ordered InGa₀.₅Al₀.₅O₃ (#8), -2% axial strain in the [010] direction; DFT (PBEsol); electron effective mass m* 0.22 m₀
ordered In₀.₅Ga₀.₅N (#115), +3% axial strain in the [001] direction; SevenNet-l3i5 (machine-learned potential) (remark: without LO-TO splitting); highest Γ-point phonon frequency 594 cm^-1
ordered AlP₀.₅As₀.₅ (#156), (11-20) plane strained biaxially by -3%; GFN1-xTB (tight binding); elastic strain energy 14.73 meV/atom; average in-plane normal stress (+ tensile, − compressive) -3.447 GPa
intermetallic Zr₃Cu (#221); DFT (PBEsol); enthalpy of formation 0.02 eV/atom
ordered SrHf₀.₅Ti₀.₅O₃ (#123), +2.4% strain along the [001] axis, no transverse cell relaxation; MACE-MPA-0+D3(BJ) (machine-learned potential); elastic strain energy 7.374 meV/atom; uniaxial normal stress (compression negative) 7.264 GPa
tetragonal ZrO₂, (001) plane strained biaxially by +1.2%; PET-OMAD-S (machine-learned potential); volume per atom 11.3 A^3/atom; vs experiment: unstrained ZrO2 (P42/nmc): volume 11.13 Å³/atom (diffraction)
copper hydride CuH₂ (#136); DFT-LDA; volume per atom 6.9 A^3/atom
vanadium manganese cobalt antimonide V₂MnCoSb₂ (#160); DFT (PBE); volume per atom 16.4 A^3/atom
Sr2SbNbO6 (Pmm2); HSE06@PBE; theoretical bandgap 1.94 eV
copper chromium niobium oxide CuCrNbO₄ (#20); PBE+U; enthalpy of formation -2.15 eV/atom
molybdenum rhenium sulfide Mo₃ReS₈ (#187), +1% axial strain in the [11-20] direction; GFN1-xTB (tight binding); volume per atom 17.8 A^3/atom
ordered Mg₀.₅Zn₀.₅Br₂ (#65); SevenNet-l3i5 (machine-learned potential) (remark: doubtful: the cell is unstable against strain in DFT); K0 22 GPa
platinum nickel silicide PtNi₃Si₄ (#38); MACE-MPA-0 (machine-learned potential); enthalpy of formation -0.47 eV/atom
magnesium silicide Mg₂Si (#225); DFT (PBEsol); speed of sound (longitudinal, polycrystalline) 7.646 km s⁻¹; transverse sound velocity vt of the polycrystalline aggregate 4.789 km s⁻¹; elastic Debye temperature θD 568.6 K; vs experiment: Debye temperature 578 K (from elastic constants, from measured elastic constants)
pyrite-type CdSe₂; DFT (PBE); theoretical lowest direct band-gap energy E_dir 0.810 eV
strontium aluminum titanium oxide SrAl₂TiO₆ (#155), 7.5 GPa; r2SCAN meta-GGA (remark: doubtful); electron effective mass m* 2.26 m₀
rutile HfO₂ (#136); DFT (PBEsol); density 9.444 g/cm^3; c-axis lattice parameter 3.198 Å; vs experiment: HfO2 (phase not stated): density 10 g/cm³
Cd₂SrPAs (#99); PET-OMAD-S (machine-learned potential); elastic modulus C11 88.45 GPa; elastic modulus C12 14.92 GPa; elastic modulus C13 28.88 GPa; elastic modulus C33 64.57 GPa; elastic modulus C44 -3.67 GPa
LuPb2 (I4/mmm); TPSS; electronic density of states near the Fermi level (within about 0.2 eV) 0.866 states/eV per atom
W2S3Se, sheet, +1.5% uniaxial strain along a shortest lattice vector; GFN1-xTB (tight binding); elastic strain energy 2.244 meV/atom; uniaxial stress (tension positive) 1.562 N/m
MoSiC₂ (#115); PW91; theoretical bandgap 0.00 eV
NbAl3 (I4/mmm); MACE-MPA-0 (machine-learned potential); volume per atom 15.7 A^3/atom
FeCo3S8 (R-3), +2% biaxial strain in the (0001) plane; PW91; electronic density of states near the Fermi level (within about 0.4 eV) 0.416 states/eV per atom; spin polarization around the Fermi energy 64.05 %; maximum local spin moment 0.876 Bohr magnetons
Hf4ZrN5 (I4/mmm), +2% biaxial strain in the (001) plane, other dimensions held; LAK; electronic density of states near the Fermi level (within about 0.2 eV) 0.314 states/eV per atom
ordered Mg₀.₅Zn₀.₅O (#156), (0001)-plane biaxial strain: +1.5%, cell clamped out of plane; DFT-LDA (remark: without LO-TO splitting); highest Γ-point phonon frequency 529 cm^-1
intermetallic Co₃Cu₂ (#12), (100) plane strained biaxially by +0.8%; AM05; magnetization M 0.94 μB per atom
β-Mg₃As₂; PET-MAD-S 1.6 (machine-learned potential) (remark: without LO-TO splitting); highest Γ-point phonon frequency 294 cm^-1
ScSbSe₂Te, sheet; AM05; theoretical bandgap 0.61 eV
ordered Ga₀.₂₅Al₀.₇₅P₀.₅As₀.₅ (#6); GFN1-xTB (tight binding); volume per atom 21.8 A^3/atom
GaBAl₂N₄ (#156); DFT-LDA (remark: doubtful: it includes the strain energy of another functional's geometry); enthalpy of formation -1.23 eV/atom
palladium nickel silicide PdNiSi₂ (#31), +0.5% axial strain in the [001] direction; DFT (PBEsol); volume per atom 13.3 A^3/atom
ordered Sn₀.₅Ge₀.₅ (#186); GFN1-xTB (tight binding); K0 65 GPa